Simulation summary

1. bismuth ferrite [No. 167]: MS-PBEl density of states within about 0.4 eV of the Fermi energy 0.226 states/eV per atom, degree of spin polarisation around EF -39.51 %, highest spin moment of any atom 4.125 μ_B [experiment: BiFeO3 (rhombohedrally distorted perovskite, R3c): ordered moment = 4.11 μB (single crystal, for Fe)]
2. ordered CdS0.8Se0.2 [No. 82]: r²SCAN direction-averaged hole mass mh (harmonic mean) 0.328 m0
3. BaCaAs2 [P-62m]: r²SCAN ΔE_mix vs. P-62m CaAs and P-62m BaAs 31.60 meV per atom
4. Sb2Te5 [No. 12], two-dimensional structure, 3 layers: MS-PBEl calculated bandgap energy 0.5 eV
5. NiPdF6 [No. 148], Pt_Ni, 1 in 4: SCAN+rVV10 (remark: doubtful: it includes the strain energy of another functional's geometry) substitutional energy 3.4 eV
6. silica [No. 229], B_Si, 1 in 8: r²SCAN calculated maximum gap around the Fermi energy 5.883 eV, calculated energy gap between occupied and unoccupied states 0.189 eV [experiment: undoped SiO2 (phase not stated): band gap = 9.0 eV (indirect)]
7. chalcopyrite cadmium germanium arsenide, S_As, 1 in 16: GGA-PBEsol substitutional energy -0.1 eV
8. RhAuCuZn [F-43m], (110) surface, 4.3 Å film: r²SCAN+D3(BJ)+SOC work function Φ 4.9 eV